Calculated properties

## β-NaFeO2-type InLiS₂
PBE0 results
calculated smallest direct band-gap energy E_g,dir: 4.03 eV
experimental value: band gap = 3.72 eV (orthorhombic wurtzite-type (beta-NaFeO2 type), single crystal, 80 K, optical absorption edge)

## CsB₃O₅ in P2₁2₁2₁
AM05 results
calculated smallest direct band-gap energy E_g,dir: 5.53 eV
experimental value: optical gap = 7.42 eV (absorption edge)

## 3R-ZrCl2 in R3m
r²SCAN0 results
calculated smallest direct band-gap energy E_g,dir: 2.87 eV

## NbI₅ in P-1, geometry from r2SCAN plus rVV10 nonlocal correlation
QSGW results
calculated smallest direct band-gap energy E_g,dir: 1.79 eV

## CaSnO3 in Pnma
PBE0 results
calculated smallest direct band-gap energy E_g,dir: 5.06 eV

## zircon-type VHoO₄
r²SCAN+rVV10 results
remark: 4f levels left out
calculated smallest direct band-gap energy E_g,dir: 3.33 eV
experimental value: band gap = 3.79 eV (optical absorption)

## orthopyroxene MnGeO₃
HSE06 hybrid DFT results
calculated smallest direct band-gap energy E_g,dir: 2.87 eV

## double perovskite WMgBa₂O₆
AM05 results
calculated smallest direct band-gap energy E_g,dir: 2.99 eV

## CrCs₂O₄ in Pnma
r2SCAN meta-GGA results
calculated smallest direct band-gap energy E_g,dir: 3.50 eV

## SrLiBO₃ in P2₁/c
DFT-LDA results
calculated smallest direct band-gap energy E_g,dir: 4.97 eV

## cubic spinel Ga₂ZnO₄, structure relaxed at the r²SCAN level
r²SCANh results
calculated smallest direct band-gap energy E_g,dir: 4.34 eV

## RbAg2SbS4 in P3221, on the r2SCAN+rVV10 structure
r²SCAN0 results
calculated smallest direct band-gap energy E_g,dir: 2.76 eV